- Ru4AlSi3 (P4/mmm): DFT (r2SCAN) cell volume per atom 12.5 A^3/atom
- Mg2AlC (R-3m): DFT (r2SCAN) cell volume per atom 16.2 A^3/atom
- BeB11C3 (Cm): DFT (r2SCAN) cell volume per atom 7.1 A^3/atom
- SrO2 (I4/mmm): rev-vdW-DF2 cell volume per atom 14.0 A^3/atom; vs measured: volume 13.76 Å³/atom (diffraction)
- Li3AgAu2Te3 (C2/m): DFT (r2SCAN) cell volume per atom 26.0 A^3/atom
- K2TiCdSi2 (P-4m2): r2SCANh cell volume per atom 26.4 A^3/atom
- ScTe2 (P-3m1): r2SCAN+D4 cell volume per atom 30.5 A^3/atom
- BaDy2O4 (Pnma): DFT (r2SCAN) cell volume per atom 15.6 A^3/atom
- MoOs6 (P63/m): DFT (r2SCAN) cell volume per atom 14.2 A^3/atom
- NaZnBr3 (R-3): DFT (r2SCAN) cell volume per atom 26.4 A^3/atom
- NaMn2Te3 (P63/mmc): DFT (r2SCAN) cell volume per atom 26.6 A^3/atom
- LiAl(CN2)2 (Pbcn): HSEsol cell volume per atom 9.7 A^3/atom
- NiRuAl2 (P4/mmm): DFT (r2SCAN) cell volume per atom 12.5 A^3/atom
- K4Zn7Sn6Sb10 (R3c): hybrid DFT (HSE06) cell volume per atom 30.9 A^3/atom
- Cu6Be6Zn (I4/mmm): DFT (r2SCAN) cell volume per atom 9.9 A^3/atom
- InSbTe3 (R3m): r2SCAN+rVV10 cell volume per atom 35.4 A^3/atom